First-principles data

## Rb5LiSe3 (P-62m), at 2 GPa
HSE06@PBE results
calculated E_gap: 2.20 eV

## marcasite-type ruthenium diantimonide, +1% biaxial strain parallel to (001)
r2SCAN results
lattice parameter along the a axis: 6.037 Å
b-axis lattice constant: 6.780 Å
lattice parameter c: 3.197 Å
ρ: 8.745 g/cc
mean NN distance: 2.668 Å
distance from ruthenium to the closest atom in its first coordination shell: 2.668 Å
lab value: RuSb2 (Pnnm): a = 5.951, b = 6.674, c = 3.179 Å (diffraction, on the paper's own axes); unstrained RuSb2 (loellingite, Pnnm): density 9.18 g/cm³ (298 K)

## Zn2Hg2Se3Te (Pm), +2.4% uniaxial strain along [100]
Stillinger-Weber (force field) results
volume per atom: 26.8 Å³ per atom

## cubic PbTiBa₂O₆ (Fm-3m)
WC results
mh* (harmonic average over directions): 1.179 m_0
Hill shear modulus: 89.42 GPa
E_VRH: 223.8 GPa
elastic stiffness coefficient c11: 283.1 GPa
elastic stiffness coefficient c12: 83.53 GPa